Calculated properties

Os₂RbO₆ beta-pyrochlore; revTPSS; net moment: 0.00 μB/atom
orthorhombic rubidium tetrachlorocuprate (space group Cmce, No. 64); revPBE; net moment: 0.14 μB/atom
Pt (space group Fm-3m); revTPSS; net moment: 0.00 μB/atom
cubic AlZrNi₂ (space group Fm-3m, No. 225); HSE06 hybrid DFT; net moment: 0.23 μB/atom
cubic IrHo (space group Pm-3m, No. 221); B3LYP (remark: in its own antiferromagnetic order; 4f moments left out); net moment: 0.00 μB/atom
full-Heusler MnRh₂Ge; HSE06 hybrid DFT; net moment: 1.26 μB/atom; vs observed: saturation moment per atom = 1.155 μB (saturation magnetisation)
Magnéli phase W₁₀O₂₉; HSE06+D3; net moment: 0.00 μB/atom
α-chromium; rVV10 (remark: in its own antiferromagnetic order); net moment: 0.00 μB/atom
rhombohedral vanadium sesquioxide; r²SCAN+U (remark: in its own antiferromagnetic order); net moment: 0.00 μB/atom
1T-NiTe2 (space group P-3m1); r²SCAN0; net moment: 0.11 μB/atom
Ir3Ge7-type molybdenum antimonide; AM05; net moment: 0.00 μB/atom
orthorhombic chromium(II) orthosilicate (space group Fddd, No. 70); HSE06 hybrid DFT (remark: in its own antiferromagnetic order); net moment: 0.00 μB/atom
hcp Co (space group P63/mmc); BLYP; net moment: 1.62 μB/atom; vs observed: saturation moment per atom = 1.7 μB (hcp)
C15 V₂Zr; BLYP; net moment: 0.00 μB/atom
orthorhombic FeBaF₄ (space group Cmc2₁, No. 36); GGA-PBEsol (remark: in its own antiferromagnetic order); net moment: 0.00 μB/atom
layered VLiO₂ (space group R-3m, No. 166); HSE06+D3 (remark: in its own antiferromagnetic order); net moment: 0.00 μB/atom
L12 Pd₃Fe; optB86b-vdW; net moment: 1.07 μB/atom; vs observed: saturation moment per atom = 1.09 μB (Cu3Au type, 0 K, ordered state)
orthorhombic TiYO₃; HSEsol; net moment: 0.20 μB/atom; vs observed: saturation moment per atom = 0.16 μB (orthorhombic GdFeO3-type perovskite, single crystal, magnetometry)
tetragonal In₅CoCe (space group P4/mmm, No. 123); r²SCAN+D4 (remark: in its own antiferromagnetic order); net moment: 0.00 μB/atom
monoclinic molybdenum sesquisulfide (space group P2₁/m, No. 11); AM05; net moment: 0.00 μB/atom
A15 V3Sn (space group Pm-3n); BLYP; net moment: 0.00 μB/atom
Y5Pb3 (space group P63/mcm); vdW-DF2; net moment: 0.00 μB/atom
monoclinic europium oxysulfate (space group C2/c, No. 15); AM05; net moment: 1.33 μB/atom
B2 CoAl (space group Pm-3m); rev-vdW-DF2; net moment: 0.00 μB/atom